DFT results

Task: estimate the DFT (PBE) result for an atomically thin sheet of ZrTiSe2Te2 (+1.5% equibiaxial in-plane strain) (remark: doubtful).
Answer: total energy per atom referenced to zero strain 3.933 meV atom⁻¹

Task: estimate the PBE+D3(BJ) result for WS2 in P63/mmc (+1% biaxial strain in the (0001) plane) (remark: without LO-TO splitting).
Answer: highest phonon wavenumber at q = 0 (without LO–TO splitting) 433 cm^-1
In experiments on unstrained WS2 (P63/mmc), the highest zone-centre phonon is 438.3 cm⁻¹ (powder, 300 K, infrared reflectance).

Task: estimate the DFT (PBE) result for bcc Fe.
Answer: N(E) within ~0.2 eV of EF 0.969 states/eV per atom, Fermi-surface average of vF 3.975 10⁵ m/s, degree of spin polarisation around EF 46.42 %, Hill shear modulus 85.07 GPa, Hill-averaged Young's modulus 222.2 GPa and elastic tensor component C11 279.4 GPa
As measured, Fe (Im-3m) has a shear modulus of 83 GPa (bcc), a Young's modulus of 212 GPa (polycrystal, 293 K, flexural resonance) and a C11 of 231.4 GPa (α, single crystal).

Q: What does SevenNet-0 (machine-learned potential) give for orthorhombic Ni2GeSi in No. 31?
A: The average volume per atom is 12.9 A^3/atom.